DFT results

r2SCAN0 run on SrAuO2 in C2/m, -1.5% uniaxial strain along [010] finished: calculated VBM–CBM gap = 3.88 eV
DFT-PBEsol run on BiScTe₃ in R3m finished: heat of formation = -0.34 eV per atom
HSE06+D3 run on C12Cl8N4S2 in C2/m finished: a = 10.06 Å, b lattice parameter = 6.939 Å, c-axis length = 13.28 Å, density ρ = 1.964 g/cc, average nearest-neighbor distance = 1.484 Å, lattice parameter β (conventional cell) = 91.42 degrees
DFT-r2SCAN run on Cd₂HfZrN₄ in Imma, Imma chemical order, 62% hetero-pairs finished: heat of formation = -0.82 eV per atom
DFT-PBEsol run on InYSe₂ in Cccm finished: V/N = 24.3 A^3/atom
DFT-PBEsol run on RhCo6Pt in P-6m2 finished: density of states within about 0.2 eV of the Fermi energy = 0.841 states/eV per atom, spin polarization around the Fermi energy = -33.93 %, arithmetic mean of the Voigt and Reuss shear moduli = 107.2 GPa, Young's modulus (Voigt–Reuss–Hill average) = 280.7 GPa, elastic stiffness constant C11 = 379.5 GPa, elastic stiffness constant C12 = 196.5 GPa
r2SCAN0 run on Lu2C2N4O in C2/c, on the lattice of La2C2N4O finished: calculated direct band gap = 5.516 eV
DFT-PBEsol run on In₅SnSb₂AsTe in P1, +1% biaxial strain parallel to (001) finished: calculated VBM–CBM gap = 0.00 eV
DFT-PBEsol run on Sr₃Fe₂O₄F₂ in I4/mmm finished: density of states within about 0.4 eV of the Fermi energy = 0.386 states/eV per atom, spin polarization around the Fermi energy = -60.30 %, arithmetic mean of the Voigt and Reuss shear moduli = 42.11 GPa, Young's modulus (Voigt–Reuss–Hill average) = 109.8 GPa, elastic stiffness constant C11 = 188.4 GPa, elastic stiffness constant C12 = 32.25 GPa
DFT-PBEsol run on Sc₃AsS in P2₁/m finished: density of states within about 0.2 eV of the Fermi energy = 0.649 states/eV per atom
DFT (LDA) run on C₇BrF₄N in Pna2₁, under 2 GPa finished: directionally averaged hole effective mass (harmonic mean) = 2.454 m_0
DFT-HSE06 run on Na2O in Fd-3m, -2% biaxial strain in the (111) plane finished: calculated direct band gap = 2.369 eV, elastic strain energy = 1.982 meV per atom, mean in-plane normal stress in the tension-positive convention = -0.384 GPa
SevenNet-l3i5 (machine-learned potential) run on ordered HgSe₀.₅Te₀.₅ in Pmmn finished: V/N = 27.0 A^3/atom
GW (G₀W₀@PBEsol) run on trigonal Ge₂Bi₂Te₅, -0.8% biaxial strain parallel to (0001) finished: calculated direct band gap = 0.926 eV
DFT-PBEsol run on Sr₂CaNP in Imma, constrained to the Sr₂CaNAs lattice finished: average nearest-neighbor distance = 2.574 Å, ⟨d⟩ from the P site to its 11 NNs = 3.440 Å
DFT-PBEsol run on Pt₂Al₃ in P3̄m1, -1% uniaxial deformation along [112̄0] finished: density of states within about 0.2 eV of the Fermi energy = 0.172 states/eV per atom, elastic strain energy = 1.109 meV per atom, axial stress under uniaxial loading (tensile positive) = -1.982 GPa
CHGNet 0.3.0 (machine-learned potential) run on calcium iridate in P6₃22, +1.5% biaxial strain parallel to (0001) finished: elastic strain energy = 1.547 meV per atom, mean in-plane normal stress in the tension-positive convention = 0.637 GPa
DFT-PBEsol run on Li2PdS2 in Cmc21 finished: heat of formation = -0.93 eV per atom
DFT-r2SCAN run on InZrSc₅Sn in Amm2 finished: heat of formation = -0.40 eV per atom
DFT-HSE06 run on NiAs-type aluminium arsenide finished: density of states within about 0.2 eV of the Fermi energy = 0.136 states/eV per atom
DFT-PBEsol run on Ba₂CuO₃ in Immm, +3.6% biaxial strain parallel to (001), zero out-of-plane strain finished: density of states within about 0.2 eV of the Fermi energy = 0.122 states/eV per atom, elastic strain energy = 23.26 meV per atom, mean in-plane normal stress in the tension-positive convention = 5.955 GPa
DFT-HSE06 run on SrMg₂Sb₂O₈ in R3̄ finished: a = 5.177 Å, c-axis length = 22.89 Å, density ρ = 4.760 g/cc, average nearest-neighbor distance = 1.989 Å, min. O–1NN distance = 1.850 Å, longest O bond length in the first coordination shell = 2.076 Å
DFT-r2SCAN run on YLuFe₂In₄ in Amm2 finished: V/N = 21.3 A^3/atom
DFT-r2SCAN run on Al₅N₃PAs in Imm2, -0.5% biaxial strain parallel to (010) finished: longest As bond length in the first coordination shell = 2.344 Å
SevenNet-0 (machine-learned potential) run on Rh3NiAl4 in P4/mmm finished: V/N = 13.2 A^3/atom
PET-OMat-S (machine-learned potential) run on TaNi₃ in Pm3̄m finished: V/N = 12.4 A^3/atom; vs lab value: TaNi3 (Pmmn): volume 12.22 Å³/atom (diffraction)
LAK run on ZrMoN₂ in P3m1 (remark: doubtful: it includes the strain energy of another functional's geometry) finished: heat of formation = -0.94 eV per atom
EV93 run on Pb3ZnSTe3 in R3m finished: k at 193 nm = 1.802, polarization-averaged long-wavelength refractive index = 2.772
DFT (LDA) run on In₂B₄PSb₅ in P3m1, +1.5% biaxial strain parallel to (0001) finished: density of states within about 0.4 eV of the Fermi energy = 0.346 states/eV per atom
DFT-r2SCAN run on PdAuAg₂In₆ in P2, constrained to the PdAuAg₂Sn₆ lattice finished: reflectivity R(λ = 589 nm) = 83.48 %, refractive index at 589 nm = 1.264, k at 589 nm = 5.048, refractive index at 193 nm = 0.622, k at 193 nm = 1.617
RPA@r2SCAN run on Y2NiGa in P4/mmm finished: heat of formation = -0.55 eV per atom
evGW0@PBEsol run on NaF₅ in I4₁/amd, under 20 GPa finished: photon energy at which the absorption coefficient reaches 10 μm⁻¹ = 1.567 eV, reflectivity R(λ = 589 nm) = 86.00 %, refractive index at 589 nm = 2.216, k at 589 nm = 7.278, refractive index at 193 nm = 0.255, k at 193 nm = 0.519